First-principles data

PBE+D3(BJ) run on Pt2SSe2Te [Pm], (100) in-plane biaxial strain of -3.6%, no out-of-plane cell relaxation finished: calculated band gap = 0.00 eV
DFT-LDA run on MoS3, sheet, -0.5% biaxial strain in its plane (remark: doubtful: the cell may not be fully relaxed) finished: calculated band gap = 0.54 eV
GGA-PBEsol run on YScGa2O6 [P-3m1] finished: calculated band gap = 2.66 eV
PBE+D3(BJ) run on MgZn3O4 [P3m1] finished: calculated band gap = 1.18 eV; vs experiment: MgZn3O4 (alloy, P63mc): band gap 3.83 eV (film, optical absorption)